Calculated properties

compound; space group; system; functional; volume per atom [A^3/atom]; lab value
PdMnCsCl5; No. 74; -; PBE; 41; -
CrMoF5; P-1; -; r2SCAN+U; 15; -
Cu3CsSe2; No. 164; -; r2SCAN+rVV10; 29; -
Pt5PdUTh; No. 123; -; r2SCAN; 18; -
VCrO5; No. 31; -; r2SCAN+rVV10; 12; -
SrAlGeH; P3m1; -; HSE06; 19; -
Li7N2Cl; No. 12; -; r2SCAN; 11; -
Al2SrSe4; No. 40; -; r2SCAN+rVV10; 27; -
YNaTeSe; No. 11; -; HSE06; 29; -
1T-hafnium disulphide; -; -; r2SCAN+rVV10; 22; -
TCCA; No. 155; -; r2SCAN+D4; 17; -
ZrTiGa; P4/nmm; -; r2SCAN; 19; -
NaGaO2; I-42d; -; r2SCAN+rVV10; 13; NaGaO2 (Pna21): volume = 13.12 Å³/atom (diffraction)
Sc2RbCl6; No. 227; non-spin-polarized; r2SCAN; 31; -
ZrBeN2; No. 62; -; r2SCAN; 10; -
RbFeO5S; No. 4; -; HSE06; 18; -
caustic soda; No. 8; -; r2SCAN+rVV10; 10; NaOH (P21/m): volume = 10.98 Å³/atom (diffraction)
Be3CuMnTi; No. 160; -; r2SCAN; 11; -
HfMnF8; No. 15; -; r2SCAN+rVV10; 12; -
Au2Ba; No. 191; -; r2SCAN; 28; volume = 27.44 Å³/atom (diffraction)
ZrNa6O5; No. 107; -; HSE06; 13; -
Au3Tl2KTe3; No. 167; -; r2SCAN; 31; -
WGdP; No. 189; -; r2SCAN; 18; -
Li4SeO5; No. 15; -; HSE06; 10; -